{"formula": "zinc-blende ZnS", "sg": "F-43m", "case": "+3% biaxial strain in the (001) plane", "xc": "DFT (PBE)", "calculated smallest direct gap [eV]": 1.790, "lab value": "unstrained ZnS (sphalerite, F-43m): band gap = 3.67 eV"}
{"formula": "boron nitride", "case": "two-dimensional crystal", "xc": "DFT (PBE)", "calculated smallest direct gap [eV]": 4.645}
{"formula": "WMo3S8", "sg": "Cm", "case": "+1.5% uniaxial strain along [001]", "xc": "GFN1-xTB (tight binding)", "remark": "doubtful: it relaxed to a cell whose proportions differ from the given one's by over 8%", "calculated smallest direct gap [eV]": 1.218}
{"formula": "rhombohedral tin zinc selenide Sn5ZnSe6", "sg": "R3, rhombohedral", "xc": "HSE06@PBE", "calculated smallest direct gap [eV]": 1.266}
{"formula": "TiHfO4", "sg": "Pnc2", "xc": "HSEsol", "calculated smallest direct gap [eV]": 4.804}
{"formula": "rhombohedral gallium aluminum arsenide Ga3AlAs4", "sg": "R3m, rhombohedral", "xc": "DFT (PBEsol)", "calculated smallest direct gap [eV]": 0.629, "lab value": "Ga0.75Al0.25As (alloy, F-43m): band gap = 1.81 eV (film, 300 K, direct, reflectivity)"}
{"formula": "Al2Te3", "sg": "R3", "case": "+1.5% shear strain between [1-100] and [0001]", "xc": "DFT (PBE)", "calculated smallest direct gap [eV]": 0.601, "lab value": "unstrained Al2Te3 (wurtzite, P63mc): optical gap = 2.2 eV (300 K)"}
{"formula": "trigonal BAl2N3", "sg": "P3m1, trigonal", "case": "at 12 GPa", "xc": "HSE06@PBE", "calculated smallest direct gap [eV]": 5.462}
{"formula": "alpha-quartz silicon(IV) oxide", "sg": "P3221, trigonal", "case": "-1.2% uniaxial strain along [0001]", "xc": "r2SCAN+D3(BJ)", "calculated smallest direct gap [eV]": 6.861, "lab value": "unstrained SiO2 (P42/mnm): optical gap = 8.75 eV (single crystal, 290 K, optical absorption threshold)"}
{"formula": "trigonal mercury zinc selenide HgZnSe2", "sg": "P3m1, trigonal", "xc": "B3PW91", "calculated smallest direct gap [eV]": 0.931}
{"formula": "Na3TaNb2O9", "sg": "P-3m1", "case": "at 5 GPa", "xc": "DFT (PBE)", "calculated smallest direct gap [eV]": 2.079}
{"formula": "Ga6TeSe2S3", "case": "two-dimensional crystal", "xc": "HSE06@PBE", "calculated smallest direct gap [eV]": 2.721}
{"formula": "tetragonal niobium(IV) oxide", "sg": "I41/a, tetragonal", "case": "-0.75% biaxial strain in the (001) plane", "xc": "r2SCAN meta-GGA", "calculated smallest direct gap [eV]": 0.676}
{"formula": "orthorhombic AlGaB2N4", "sg": "Amm2, orthorhombic", "xc": "HSE06@PBE", "calculated smallest direct gap [eV]": 4.556}
{"formula": "4H-carborundum", "case": "at 2 GPa", "xc": "HSE06 hybrid DFT", "calculated smallest direct gap [eV]": 4.430, "lab value": "SiC (3C, F-43m) at ambient pressure: smallest direct gap = 5.8 eV (X5v-X1c critical point transition, assigned with band calculation, reflectivity)"}
{"formula": "monoclinic SiGe5N8", "sg": "Pm, monoclinic", "case": "+2.4% uniaxial strain along [010], other dimensions held", "xc": "DFT (PBE)", "calculated smallest direct gap [eV]": 2.071}